* CdI2-type VCl2 in P-3m1: vdW-DF3-opt2 calculated E_g 1.4 eV
* Ga2SrO4 in P2_1/c: r2SCANh calculated E_g 4.8 eV; vs lab value: Ga2SrO4 (phase not stated): optical gap = 4.7 eV (optical absorption)
* LaSbS2Br2 in P2_1/c: RPBE (remark: it relaxed far from the starting structure) calculated E_g 2.4 eV
* CdEuGeSe4 in Ama2, lattice parameters and atomic positions from r2SCAN+rVV10: HISS calculated E_g 2.1 eV; vs lab value: band gap = 2.25 eV
* KClO4 in Pnma: r2SCANh calculated E_g 7.9 eV; vs lab value: band gap = 6.0 eV (approximate value)
* cubic Ag3PO4, with r2SCAN cell and atomic positions: HISS calculated E_g 2.6 eV
* NaCeP2Se6 in P21/c: r2SCANh calculated E_g 2.7 eV
* lacunar spinel Nb4GaS8: optB86b-vdW calculated E_g 0.0 eV; vs lab value: band gap = 0.13 eV (cubic lacunar spinel, single crystal, 300 K, infrared reflectivity)
* farringtonite Mg3P2O8: rVV10 calculated E_g 4.8 eV
* InNaO2 in R-3m: r2SCANh calculated E_g 3.5 eV; vs lab value: band gap = 3.9 eV (powder)
* Tl2Hg3Se4 in C2/c, on the r2SCAN+rVV10 structure: QSGW with the vertex calculated E_g 2.0 eV; vs lab value: optical gap = 1.57 eV (at an unstated temperature)
* otavite (CdCO3): r2SCAN0 calculated E_g 6.0 eV